Zr2FeIn (P4/mmm) by r2SCAN (remark: doubtful: it relaxed to a cell whose proportions differ from the given one's by over 8%) -> C12 63.35 GPa, C13 93.33 GPa, C33 142.2 GPa, C44 26.79 GPa, largest local magnetic moment (spin contribution) 2.075 μ_B, Hill-averaged Poisson ratio 0.360
tetragonal In2AsBi (I-42d, tetragonal) by SevenNet-l3i5 (machine-learned potential) (remark: without LO-TO splitting) -> highest Γ-point phonon frequency 193 cm-1
zircon-type ScVO4 by M08-HX -> computed maximum gap around the Fermi energy 7.655 eV, computed HOMO-LUMO gap 7.655 eV; vs experimental value: optical gap = 3.49 eV (77 K, lowest band of the luminescence excitation spectrum)
(1 0 0)-oriented monoclinic Hf2RuAu6 surface (C2/m, monoclinic), thickness t = 12.0 Å by PBEsol -> work function 4.54 eV
(0 1 0)-oriented orthorhombic Mg2PtPd3 surface (Cmmm, orthorhombic), thickness t = 12.1 Å by optPBE-vdW -> work function 4.61 eV
(1 1 0)-oriented orthorhombic SrCO3 surface (Ama2, orthorhombic), thickness t = 5.4 Å by r2SCAN -> ionisation energy 5.98 eV
Sc2MnS4 (C2/m) by LC-ωPBE -> computed maximum gap around the Fermi energy 6.966 eV, computed HOMO-LUMO gap 6.966 eV, largest local magnetic moment (spin contribution) 4.557 μ_B; vs experimental value: Sc2MnS4 (cubic spinel, Fd-3m): ordered moment = 5.27 μB (single crystal, for Mn, 1.38 K, single-crystal neutron diffraction refinement)
YPtAg (Cmcm), (010) surface, 19.0 Å film by MACE-MPA-0 (machine-learned potential) -> surface formation energy 1.29 J m⁻²